Simulation summary

In2S3 (R-3c), -3% biaxial strain in the (11-20) plane by GGA-PBEsol → volume 21.3 Å³ per atom [observed: unstrained In2S3 (R-3c): volume = 21.83 Å³/atom (diffraction)]
Cu₂ZnI₄ (copper zinc iodide) (#121) by r²SCAN → volume 31.4 Å³ per atom
PtCuSbS₂ (#36) by PET-OMat-S (machine-learned potential) → volume 19.5 Å³ per atom
AgAlSiSe4 (I-4) by r²SCAN → volume 24.8 Å³ per atom